Simulation summary

formula; space group; system; method; volume per atom [Å3/atom]; expt.
rhombohedral Al (aluminum); R-3m, rhombohedral; -; HSE; 16.4; Al (Fm-3m): volume 16.41 Å³/atom (diffraction)
monoclinic Zr4Pt4SnGeSi2; Pm, monoclinic; -2.4% uniaxial strain parallel to [001]; PET-OMAD-S (machine-learned potential); 19.3; -
1T-hafnium diselenide; -; +3% uniaxial strain parallel to [0001]; vdW-DF2; 28.9; -
cubic MnHg3Se4; P-43m, cubic; spin polarisation off; r²SCAN; 27.6; -
BiNbO4; C2/c; -; HSE; 13.1; BiNbO4 (P-1): volume 13.55 Å³/atom (diffraction)
orthorhombic Bi2TeO6; Aea2, orthorhombic; -; GGA-PBEsol; 13.5; -
monoclinic SbO2IF8; P2_1/c, monoclinic; at p = 6 GPa; rVV10; 11.8; SbO2IF8 (P21/c) at ambient pressure: volume 14.60 Å³/atom (diffraction)
rhombohedral Zr2IrRu3; R-3m, rhombohedral; -0.75% isotropic strain within the (0001) plane; PET-OMAD-S (machine-learned potential); 16.0; -
trigonal ScAlSi2; P-3m1, trigonal; -; OFR2; 17.6; -
rhombohedral SnHgS2; R-3m, rhombohedral; at p = 1.5 GPa; GGA-PBEsol; 21.4; -
orthorhombic Sr2Cu3O5; Immm, orthorhombic; -; GGA-PBEsol; 12.2; -
orthorhombic Mn2HfTeO8; Cmmm, orthorhombic; (001)-layered antiferromagnetic order; GGA-PBEsol; 11.4; -
orthorhombic FeNi5; Cmmm, orthorhombic; +3% uniaxial strain parallel to [001]; GGA-PBEsol; 10.6; -
MoIrNi; P21/m; -0.5% biaxial strain in the (001) plane; GGA-PBEsol; 13.1; -
cubic TlVN2; Fd-3m, cubic; -; B3LYP; 17.7; -
orthorhombic BaSr3SeTe3; Amm2, orthorhombic; -1% isotropic strain within the (010) plane; HSE; 36.7; -
tetragonal Ag3In; I4/mmm, tetragonal; +1.6% uniaxial strain parallel to [001]; r²SCAN; 18.4; unstrained Ag3In (Pm-3m): volume 17.79 Å³/atom (diffraction)
21H-silicon carbide; -; +3% isotropic strain within the (0001) plane; r2SCAN+D3(BJ); 10.8; unstrained SiC (R3m): volume 10.33 Å³/atom (diffraction)
tetragonal ordered Mg0.5Zn0.5Se; I-42d, tetragonal; -; SevenNet-0 (machine-learned potential); 25.3; -
tetragonal TiMn2Fe5; I4/mmm, tetragonal; +1.5% isotropic strain within the (001) plane; SevenNet-l3i5 (machine-learned potential); 11.6; -
monoclinic In3GaPAs3; Cm, monoclinic; +2% isotropic strain within the (001) plane; SevenNet-0 (machine-learned potential); 27.8; -
trigonal Sc2S; P-3m1, trigonal; -; r2SCAN+rVV10; 20.7; -
Sn3Bi2Se3Te3; C2/m; +2% biaxial strain in the (010) plane; MACE-MPA-0 (machine-learned potential); 32.8; -
monoclinic K2Te5; C2/m, monoclinic; -; MS1; 38.2; -